Calculated properties

formula; symmetry; measured; method; volume [Å³/atom]
Pd2Au3; P-3m1; -; DFT (r2SCAN); 16.5
monoclinic As11 Co4 Te1; Cm; -; DFT (r2SCAN); 17.9
orthorhombic Ga2 Mg1 O6 Si1; Aem2; -; DFT (r2SCAN); 10.0
ZnSnWO6; Pbcn; -; r2SCANh; 11.2
triclinic cobalt palladium zirconium oxide CoPdZrO6; P-1; -; r2SCAN+U; 11.6
3R-cuprous ferrite; -; volume 11.41 Å³/atom (diffraction); r2SCAN+U+rVV10; 11.3
NaCaVO4; Cmcm; volume 13.80 Å³/atom (diffraction); DFT (r2SCAN); 13.8
monoclinic Bi1 Se6 Si2; C2; -; r2SCAN+rVV10; 28.7
monoclinic bismuth copper oxide Bi2CuO6; P2_1/c; -; DFT (r2SCAN); 12.7
TiMo2In; F-43m; -; DFT (r2SCAN); 16.8
Y6B; R-3m; -; DFT (r2SCAN); 30.6
tetragonal La2Th2Pu intermetallic; I4/mmm; -; r2SCAN+rVV10; 32.5
orthorhombic hafnium nickel arsenide HfNiAs2; Pnma; -; r2SCAN+rVV10; 17.0
monoclinic Ba3 Li1 Nb4 O15 Ru1; Cm; -; DFT (r2SCAN); 13.2
Sc4Si; C2/c; -; DFT (r2SCAN); 22.2
RbSc3In3(NO2)F20; P-1; -; DFT (r2SCAN); 15.3